Computed values

PBE0@PBE gives the (001) surface of monoclinic yttrium orthoniobate (YNbO4) (P2/c) (10.5 Å thick layer) a theoretical band gap of 6.26 eV. Experimentally, bulk YNbO4 (C2/c) has a band gap of 4.1 eV.

MACE-MPA-0 (machine-learned potential) predicts that geversite (platinum diantimonide) has a volume of 23.4 Å³ per atom. In experiments on it, the volume is 22.28 Å³/atom (diffraction).

DFT (PBEsol) predicts that Zn substituting for B in calcite LuBO3 (R-3c) (16.7% Zn) (remark: doubtful) has a net spin moment of the cell of 1 μB.

DFT-LDA predicts that a Mo-for-Ta substitution in trigonal TiTaNbC3 (P3m1) (site fraction 1/4) has a substitution energy of 1.46 eV.

SevenNet-l3i5 (machine-learned potential) gives the (010) surface of monoclinic YIn2GaN4 (Cm) (3.6 Å thick layer) a surface energy of 0.88 J/m².

DFT (PBEsol) gives the (110) surface of Pb3S2Se (I4/mmm) (9.1 Å film) an ionization potential of 4.46 eV.

MACE-MPA-0 (machine-learned potential) gives orthorhombic strontium metaplumbate (SrPbO3) (Cmcm) a formation energy of -1.87 eV per atom. Measurements on SrPbO3 (Pnma) find a formation enthalpy of -1.968 eV/atom (powder, 298.15 K, isoperibol solution calorimetry in 6M HCl).

DFT (PBE) gives KLaTi2O6 (I-42m) a volume of 12.1 Å³ per atom.

PET-OMat-S (machine-learned potential) gives the (10-10) surface of hexagonal indium metal (In) (P63/mmc) (5.7 Å thick layer) a surface energy of 0.29 J/m². Experiment gives In (I4/mmm) a mean surface energy of 0.63 J/m² (generally measured just below melting point).

PBE+D3(BJ) gives a neutral S-on-Se antisite (site 1 of 4) in monoclinic WSSe (Cm) (pure-element reservoirs, 24-atom supercell) a formation energy of -0.58 eV.

MS2 predicts that face-centered cubic ruthenium metal has a density of states within about 0.2 eV of the Fermi level of 1.030 states/eV per atom and a mean Fermi velocity of 6.995 10⁵ m/s.

DFT (PBEsol) predicts that the (11-20) surface of RbGdSe2 (R-3m) (8.4 Å film) has a net magnetic moment of 1.75 μB per atom.